Computed values

Na2 O1 Sb2 Sc2 [I4/mmm, No. 139] / r²SCAN+rVV10 / formation energy per atom: -1.38 eV/atom
L12 UIn3 / DFT (r2SCAN) / formation energy per atom: -0.31 eV/atom [experiment: formation enthalpy = -63.7 kJ/mol, or -0.165 eV/atom (AuCu3 type, 298 K, dynamic differential calorimetry)]
C2 Ta1 Ti2 [P63mc, No. 186] / DFT (r2SCAN) / formation energy per atom: -0.81 eV/atom
YB2C [Pbam] / r²SCAN+rVV10 / formation energy per atom: -0.63 eV/atom
Cr2 Mn2 Ni1 Se6 [C2/m, No. 12] / DFT (r2SCAN) / formation energy per atom: -0.76 eV/atom
Cr1 O2 Sc1 [R-3m, No. 166] / r²SCAN+U / formation energy per atom: -2.77 eV/atom
Li2MgSiO4 [I-42m] / DFT (r2SCAN) / formation energy per atom: -2.79 eV/atom
ordered PdBr0.4Cl1.6 [C2/m, No. 12] / r²SCAN+rVV10 / formation energy per atom: -0.61 eV/atom
Cs3 O3 Rh1 [P-1, No. 2] / DFT (r2SCAN) / formation energy per atom: -1.22 eV/atom
Ca4 Ga3 [P4/mmm, No. 123] / DFT (r2SCAN) / formation energy per atom: -0.39 eV/atom
LiSmO2 [P4/mmm] / DFT (r2SCAN) / formation energy per atom: -2.91 eV/atom
Cl1 O4 S1 Sc1 [P4/nmm, No. 129] / r²SCAN+rVV10 / formation energy per atom: -2.32 eV/atom
Cr1 Ge1 Rh2 [I4/mmm, No. 139] / DFT (r2SCAN) / formation energy per atom: -0.44 eV/atom
Mn1 O4 V1 [P-1, No. 2] / r²SCAN+U / formation energy per atom: -2.19 eV/atom
V2IBr3 [Pc] / DFT (r2SCAN) / formation energy per atom: -1.08 eV/atom
H2 O1 Si2 [Cm, No. 8] / DFT (PBE) / formation energy per atom: -0.56 eV/atom
Cu2 Te2 Tl1 [I4/mmm, No. 139] / r²SCAN+rVV10 / formation energy per atom: -0.18 eV/atom [experiment: formation enthalpy = -94.31 kJ/mol, or -0.1955 eV/atom (298 K, EMF of concentration cells)]
Ir1 O3 Rb2 [P21/m, No. 11] / DFT (r2SCAN) / formation energy per atom: -1.23 eV/atom
Al1 Mg1 Mn1 O4 [Imma, No. 74] / r²SCAN+U / formation energy per atom: -2.81 eV/atom
CaZrNi2Bi2 [P-4m2] / DFT (r2SCAN) / formation energy per atom: -0.56 eV/atom
In4 La3 Pt4 [Pbam, No. 55] / DFT (r2SCAN) / formation energy per atom: -0.95 eV/atom
O6 Ta3 V1 [R-3, No. 148] / DFT (PBE) / formation energy per atom: -2.33 eV/atom
Ga1 Pd2 Sn1 [P21/m, No. 11] / DFT (r2SCAN) / formation energy per atom: -0.52 eV/atom
Br2 Se2 Sn3 [C2/m, No. 12] / r²SCAN+rVV10 / formation energy per atom: -0.59 eV/atom
wurtzite AlAs [P63mc] / HSEsol / formation energy per atom: -0.60 eV/atom [experiment: AlAs (F-43m): formation enthalpy = -28 kcal/mol, or -0.607 eV/atom]
Al1 Nb1 O4 [Pnnm, No. 58] / r²SCAN+rVV10 / formation energy per atom: -3.09 eV/atom
Te1 Tl1 [R3m, No. 160] / vdW-DF-cx / formation energy per atom: 0.00 eV/atom [experiment: Te1 Tl1 (I4/mcm): formation enthalpy = -45 kJ/mol (at 298 K, by electromotive force measurements)]
Mn1 Nd1 Si1 [P4/nmm, No. 129] / DFT (r2SCAN) / formation energy per atom: -0.62 eV/atom
Ag1 Cl1 F1 [Cmmm, No. 65] / r²SCANh / formation energy per atom: -0.87 eV/atom
Co2 Sc1 Zr3 [Cmme, No. 67] / DFT (r2SCAN) / formation energy per atom: -0.15 eV/atom
Ag1 Li2 Mn1 P2 [I-42d, No. 122] / DFT (r2SCAN) / formation energy per atom: -0.53 eV/atom
Br5 Cs3 Sr1 [C2/c, No. 15] / r²SCAN+rVV10 / formation energy per atom: -2.17 eV/atom